HSE06 gives a sulfur-for-bromine substitution (S_Br) (next to 2 Tl) in Cs2Tl3Br5 (C2/m) (substitution level 1/15) a calculated widest gap near the Fermi level of 1.935 eV, a calculated gap between filled and empty levels of 1.202 eV, a net spin moment of the cell of 1 μB and a largest spin moment on one atom of 0.457 μB. HISS gives Ca2In8Sn (Cmmm) a density of states within about 0.4 eV of the Fermi level of 0.414 states/eV per atom. MGGAC predicts that a (100)-oriented CsAlTe2 surface (I4/mcm) (d_slab = 4.5 Å) has an ionization potential of 5.49 eV. TM predicts that MgLaPt (P4/nmm) has a density of states within about 0.4 eV of the Fermi level of 0.706 states/eV per atom. MACE-MPA-0 (machine-learned potential) predicts that PdPtGe (P4/nmm) has a bulk modulus of 159 GPa. HSE06 predicts that a (100)-oriented LaPtPdGa2 surface (P4/nmm) (d_slab = 6.5 Å) has a work function of 3.74 eV. PBEsol gives Cu2HgGeS2Se2 (Fmm2) a volume of 21.1 Å³/atom. HSE06 gives In2Al6As6BiSb (Cm) a calculated band gap of 0.75 eV. r²SCAN-L gives a neutral indium-on-arsenic antisite defect (In_As) (site 1 of 4) in In3Ga3P2As4 (P1) (relative to the pure elements, supercell of 24 atoms) (remark: doubtful: it includes the strain energy of another functional's geometry) a formation energy of 1.93 eV. PET-MAD-S 1.6 (machine-learned potential) gives a boron-for-sulfur substitution (B_S) (site 3 of 3) in Pt2S3 (C2/m) (substitution level 1/18) (remark: doubtful: it includes the strain energy of another functional's geometry) a substitution energy of 0.76 eV. PBEsol gives a (110)-oriented ordered CoGa0.2Al0.8 surface (P4/mmm) (d_slab = 8.0 Å) a surface energy of 2.30 J/m2. DD-RSH-CAM gives a neutral Cd vacancy in MgCdSeTe (Cc) (32-atom cell) a calculated widest gap near the Fermi level of 2.474 eV and a calculated gap between filled and empty levels of 2.474 eV. PBEsol gives layered antiperovskite Na4OI2 a calculated band gap of 2.32 eV. PBEsol gives Ba2Cu3Se2O2 (I4/mmm) a lattice constant a of 4.024 Å, a lattice constant c of 19.78 Å, a density of 6.795 g/cm³, a mean distance to the nearest neighbour of 2.360 Å and a shortest distance between two atoms of 2.012 Å. Measurements on it find a = 4.088, c = 19.689 Å (powder neutron diffraction). rVV10 gives a neutral copper vacancy (V_Cu) (9-fold site) in Cu2HfSe3 (P21/m) (24-atom simulation cell) a calculated widest gap near the Fermi level of 0.589 eV and a calculated gap between filled and empty levels of 0.000 eV. PET-MAD-S 1.6 (machine-learned potential) predicts that the (11-20) surface of RaSr2S3 (P-3m1) (8.7 Å film) has a surface energy of 0.78 J/m2.